Calculated properties

SmFeO₃ (R3c, No. 161) was studied in r²SCAN+U, where its lowest optical phonon frequency ω_opt(Γ) equals 92 cm-1.
Within HSE06, Ag₂InRhO₄ (P-31m, No. 162) is found to have a volume of 13.7 Å^3/atom.
The (1 0 0) surface plane of InSi₂P (P2₁, No. 4) was studied in r²SCAN+rVV10, where its ionization energy equals 5.25 eV.
Within r2SCAN, Sc₂TiN₃ (Immm, No. 71) is found to have a magnetic moment of 0.00 μB per atom.
MgZr2N3 (Cmmm) was studied in r2SCAN, where its ΔHf equals -1.74 eV atom⁻¹.
Within r2SCAN, KLiSi2 (I41/acd) is found to have a bulk modulus B of 15 GPa.
niningerite (MgS) was studied in r²SCAN+U+rVV10, where its volume equals 17.5 Å^3/atom. When MgS (Fm-3m) is measured, the volume is 17.61 Å³/atom (diffraction).
Within r²SCAN+rVV10, Cs2BiSb (P212121) (temperature: 300) is found to have a phonon thermal conductivity along the c axis at 300 K from r2SCAN Boltzmann transport calculations of 0.24 W/m-K.
Within r2SCAN, NiCu5Be7 (R3m) is found to have a volume of 9.3 Å^3/atom.
The (1 1 1) surface plane of fluorite-type AuGa₂ was studied in r2SCAN, where its surface energy σ equals 0.75 J/m2.
GaTeBr (Cmc21) was studied in HSE06+D3, where its calculated lowest direct bandgap equals 3.07 eV and its calculated density equals 5.17 g/cm³. In experiments on GaTeBr (phase not stated), the density is 4.83 g/cm³.
FeAl₃N₄ (P-43m, No. 215) (temperature: 300) was studied in r2SCAN, where its fractional four-phonon contribution to the inverse lifetime of heat-carrying phonons at 300 K from Boltzmann transport theory at the r2SCAN level equals 2.4 % and its phonon mean-free-path at a normalised accumulated thermal conductivity of 0.5 at 300 K (Peierls–Boltzmann equation, r²SCAN) equals 262.2 nm.